1. TaSn3SSe7 (P3m1), +0.5% biaxial strain in the (0001) plane: LDA density of electronic states g(E) within roughly 0.4 eV on either side of the Fermi level 0.229 states/eV per atom
2. W2MoO6 (P-31m, No. 162): r2SCAN mass per unit volume 9.572 g cm⁻³, ⟨d_NN⟩ 1.974 Å, lattice constant a 4.802 Å, lattice constant c 4.861 Å, mean bond length between the W site and its 6 nearest neighbours 2.047 Å
3. WPd4 (I4/m): HISS density of electronic states g(E) within roughly 0.2 eV on either side of the Fermi level 0.484 states/eV per atom
4. magnesium telluride (R3m, No. 160): PBE0-1/3 calculated smallest direct gap 4.497 eV, Voigt–Reuss–Hill shear modulus 13.52 GPa, modulus of elasticity (Hill average) 36.27 GPa, C11 57.88 GPa, C12 30.96 GPa, C13 25.94 GPa [experiment: MgTe (F-43m): band gap = 3.6 eV]
5. Ni2TeSe6 (P-31m, No. 162): PBEsol (remark: without LO-TO splitting) ω_max(Γ) 233 cm^-1
6. In4PAsSb2 (I-42m): LDA (remark: doubtful: it includes the strain energy of another functional's geometry) total energy with respect to the P-4m2-ordered phase -6.681 meV atom⁻¹
7. YHg2Al2 (I4/mmm, No. 139): PBEsol+SOC mean atomic volume 20.7 Å³/atom
8. Mn2Ir2Co2GaSi (P-4m2, No. 115), +1.5% biaxial strain in the (001) plane: PBEsol magnetic moment 1.13 μ_B/atom
9. GdAg2In (Fm-3m), +4.5% shear strain between [110] and [001]: r2SCAN density of electronic states g(E) within roughly 0.2 eV on either side of the Fermi level 0.341 states/eV per atom, mean Fermi speed 7.152 10⁵ m/s, near-E_F spin polarization -17.71 %, highest spin magnetic moment among all atomic sites 7.140 Bohr magnetons, energy difference ΔE with respect to the unstrained lattice 5.669 meV atom⁻¹, τ 1.865 GPa
10. Pb3ZnSSe3 (Amm2, No. 38), at 2 GPa: r2SCAN mean atomic volume 26.6 Å³/atom
11. Pb3O2Br2 (C2/m, No. 12): DD-PBE0 calculated smallest direct gap 2.289 eV
12. MgCr3VSe8 (R3m, No. 160): PET-OMat-S (machine-learned potential) bulk modulus B 48 GPa
13. Hf4O4TeS3 (I4mm, No. 107), I4mm order with 43% unlike pairs: HSE06+D3 mean atomic volume 16.6 Å³/atom
14. NiPdIn2 (Pmm2, No. 25): HSE06 mean atomic volume 16.4 Å³/atom
15. MoNi2 (P6/mmm): MACE-MPA-0 (machine-learned potential) formation energy per atom -0.05 eV/atom
16. Y2TaN3O (Immm, No. 71): SevenNet-0 (machine-learned potential) mean atomic volume 13.8 Å³/atom